crystal & space group & measured & method & result \\
\hline
orthorhombic Mo$_{2}$CoB$_{2}$ & Immm & a = 3.166, b = 4.568, c = 7.091 Å (powder XRD, on the paper's own axes) & r2SCAN meta-GGA & unit cell dimension a 3.154 Å; b lattice parameter 4.538 Å; c 7.079 Å; calculated density 8.930 g cm⁻³; ⟨d$_{NN}$⟩ 2.087 Å; separation of the closest pair of atoms 1.867 Å \\
cubic NiSbTe & P2$_{1}$3 & - & DFT (PBEsol) & density of states within about 0.4 eV of the Fermi energy 0.485 states/eV per atom \\